vacancy-ordered double perovskite Rb$_2$SnCl$_6$ [Fm$\bar{3}$m], uniaxially strained by +1% along [001]
functional: HSE
computed band gap: 3.86 eV
experiment: unstrained Rb2SnCl6 (Fm-3m): optical gap 4.42 eV (powder, diffuse reflectance)

NbNi4Ga [C2/m], +1% biaxial strain in the (010) plane
functional: r²SCAN
computed band gap: 0.00 eV

tetragonal ZrNbAs (zirconium niobium arsenide) [I4/mmm], (001)-plane biaxial strain: +1.6%
functional: optB88-vdW
computed band gap: 0.00 eV

triclinic ZnIn$_2$S$_2$Se$_2$ [P1]
functional: SCAN0
computed band gap: 3.06 eV

orthorhombic AgBiSBr$_2$ [Cmcm]
functional: HSE
computed band gap: 1.34 eV

hexagonal AgAlO$_2$ (silver aluminum oxide) [P6$_3$/mmc], uniaxially strained by +3% along [0001]
functional: HSE
computed band gap: 2.55 eV
experiment: unstrained AgAlO2 (orthorhombic β, Pna21): band gap 2.95 eV

chalcopyrite CuAlS$_2$
functional: HISS
computed band gap: 3.63 eV
experiment: band gap 3.49 eV (chalcopyrite, 300 K, direct, electroreflectance)

orthorhombic Ga$_2$AlN$_3$ (gallium aluminum nitride) [C222$_1$]
functional: GGA-PBEsol
computed band gap: 2.44 eV
experiment: Ga2AlN3 (alloy, P63mc): band gap 4.09 eV (film, photoluminescence peak)

SrMgAg2In2 [P-3m1]
functional: HISS+SOC
computed band gap: 0.00 eV

cubic intermetallic MgLuPdAg [F$\bar{4}$3m]
functional: HSE
computed band gap: 0.00 eV

6H-SiC [P6$_3$mc], (10$\bar{1}$0)-plane biaxial strain: +0.5%
functional: r2SCAN+D4
computed band gap: 2.32 eV
experiment: unstrained SiC (6H, P63mc): band gap 3.0 eV (298 K)

orthorhombic SrTiSi$_2$O$_7$ [Cmcm], uniaxially strained by +1.5% along [001]
functional: HSE
computed band gap: 5.79 eV

Sr2CaMoO6 [C2/m]
functional: r²SCAN
computed band gap: 2.67 eV
experiment: Sr2CaMoO6 (P21/c): optical gap 2.7 eV (at room temperature, from the onset of optical absorption)

monoclinic BaSrZnAsSb [Pm]
functional: evGW@r2SCAN
computed band gap: 1.04 eV

Na2TaBiO6 [R3], +1.6% biaxial strain in the (10-10) plane
functional: HSE
computed band gap: 2.50 eV

tetragonal intermetallic TaAl [P4/nmm]
functional: GGA-PBEsol
computed band gap: 0.00 eV
experiment: TaAl (phase not stated): band gap 0 eV (metallic, no gap)